Calculated properties

* LuSi (Cmcm, No. 63): PBEsol E_f -0.87 eV/atom
* ordered CdS0.6Se0.2Te0.2 (R3m, No. 160): PET-OMat-S (machine-learned potential) cell volume per atom 28.8 Å³ per atom
* In2GaAlO6 (R3), -4.5% biaxial strain in the (0001) plane: PBEsol ε⊥ (normal to the (0001) plane) 3.967 %
* TiSn2Se6, sheet, +3% uniaxial strain along a shortest lattice vector, other dimensions held: PET-OMat-S+D3(BJ) (machine-learned potential) E_strained − E_unstrained 6.336 meV atom⁻¹, in-plane uniaxial stress (+ tensile, − compressive) 1.616 N/m
* TaCr2 (P63/mmc, No. 194), external pressure of 10 GPa: PBEsol cell volume per atom 13.0 Å³ per atom [expt.: TaCr2 (P63/mmc) at ambient pressure: volume 14.11 Å³/atom (diffraction)]
* Mg2PbSi (P63/mmc, No. 194): revPBE E_f 0.37 eV/atom
* ordered PTa0.5Nb0.5O4 (Pm, No. 6): revTPSS (remark: doubtful: it includes the strain energy of another functional's geometry) E_f -1.87 eV/atom
* TaRuN2 (P63/mmc): PET-OMat-S (machine-learned potential) bulk modulus K 329 GPa
* MgC2 (I4/mmm, No. 139): PBE cell volume per atom 12.5 Å³ per atom
* ordered HgSe0.5Te0.5 (R3m, No. 160): PBEsol (remark: without LO-TO splitting) highest Γ-point phonon frequency 160 cm⁻¹
* ordered InTe0.5S0.5 (R-3m, No. 166): RPBE (remark: doubtful: it includes the strain energy of another functional's geometry) E_f -0.23 eV/atom
* Li8Se3O (Pm-3m, No. 221): RPBE (remark: doubtful) orientationally averaged effective hole mass (harmonic average) 0.680 m₀
* SnSi11 (P3m1, No. 156), biaxially strained by -1.5% in the (0001) plane: PET-OMat-S (machine-learned potential) cell volume per atom 21.0 Å³ per atom
* SnSi5C4Ge2 (P3m1), +3% biaxial strain in the (10-10) plane, other dimensions held: PET-MAD-S 1.6 (machine-learned potential) E_strained − E_unstrained 25.36 meV atom⁻¹, avg. in-plane stress (+ = tension) 8.745 GPa
* Hf2CoNi2Si4 (Imm2, No. 44), external pressure of 10 GPa: PBE cell volume per atom 13.9 Å³ per atom
* TiSn2S6 (P-3m1, No. 164), external pressure of 3 GPa: rev-vdW-DF2 theoretical smallest valence-to-conduction band gap at the same k-point 0.380 eV
* Pb3SnS4 (P4/mmm, No. 123), (110)-plane biaxial strain: +2.4%, cell clamped out of plane: PBE0 theoretical smallest valence-to-conduction band gap at the same k-point 1.022 eV
* ordered Mg0.75Zn0.25O (Pm-3m, No. 221), (001)-plane biaxial strain: +2%, cell clamped out of plane: PBEsol+U theoretical band gap 2.21 eV
* TiV2NbO8 (Cmmm, No. 65), biaxially strained by -1% in the (001) plane: PBEsol cell length a 6.448 angstrom, b lattice parameter 6.469 angstrom, unit-cell edge length c 5.912 angstrom, ρ 4.991 g/cc, avg. NN distance rNN 1.939 angstrom, minimum distance from V to its nearest neighbors 1.907 angstrom
* W (Im-3m, No. 229): PBEsol DOS within ~0.2 eV of EF 0.452 states/eV per atom, mean magnitude of the group velocity on the Fermi surface 8.082 10⁵ m/s, shear modulus (VRH average) 158.5 GPa, E_VRH 408.7 GPa, elastic constant C11 548.0 GPa, elastic constant C12 211.5 GPa [expt.: shear modulus 160.6 GPa (bcc), Young's modulus 390 GPa (fiber), C11 501 GPa (bcc, single crystal, 298 K), C12 198 GPa (bcc, single crystal, 298 K)]
* TaSbO5 (Cmmm): PET-OMAD-S (machine-learned potential) cell volume per atom 18.6 Å³ per atom
* AuSn3 (Pm-3m, No. 221): PBE (remark: doubtful) DOS within ~0.2 eV of EF 0.421 states/eV per atom
* IrNiSi2 (P4mm): PBE (remark: doubtful: it includes the strain energy of another functional's geometry) E_f -0.47 eV/atom
* HfSi3O8 (C2/m, No. 12): PBEsol orientationally averaged effective hole mass (harmonic average) 1.528 m₀
* ordered Mg0.5Cd0.5SnO3 (Cm, No. 8), -2% uniaxial strain parallel to [100]: PBE cell volume per atom 13.6 Å³ per atom
* Ga2NAs (P3m1, No. 156), biaxially strained by -0.5% in the (10-10) plane: PBE cell volume per atom 17.3 Å³ per atom
* ordered Nb0.5Ta0.5W (Cmm2, No. 35): PET-OMat-S (machine-learned potential) bulk modulus K 229 GPa
* BaMgF2Cl2 (Cm, No. 8): r2SCAN (remark: doubtful) orientationally averaged effective hole mass (harmonic average) 2.163 m₀
* ordered In0.5Ga1.5O3 (Cm, No. 8), +2.25% uniaxial strain parallel to [010]: PBE E_strained − E_unstrained 3.847 meV atom⁻¹, σ (uniaxial, tension positive) 4.744 GPa
* CdScAlO4 (R3m, No. 160): PBEsol E_f -2.41 eV/atom
* PSe (P-3m1), +2.25% uniaxial strain along [11-20]: B3LYP (remark: doubtful: the step to a band edge, which was taken from another method's bands, may not hold here) theoretical band gap 0.51 eV
* ZrTi2MoN4 (R3m, No. 160), [0001], [1-100] shear strain component = +2.25%: PET-MAD-S 1.6 (machine-learned potential) E_strained − E_unstrained 2.774 meV atom⁻¹, σ_shear 3.898 GPa